DFT results

## CdHg4SSe4 (Imm2)
PBEsol results
energy of formation: -0.27 eV per atom

## ScCl3 (Pm-3m)
PET-MAD-S 1.6 (machine-learned potential) results
volume: 30.8 Å³ per atom
observed: ScCl3 (R-3): volume 26.11 Å³/atom (293 K, diffraction)

## cadmium monoxide (Fm-3m), +1.6% biaxial strain in (001), no Poisson relaxation
r2SCAN results
lowest optical phonon at the zone centre (negative if imaginary): 222.2 cm⁻¹

## GaAl2N3 (Cmc21)
PBEsol results
remark: without LO-TO splitting
top optical phonon: 721 cm⁻¹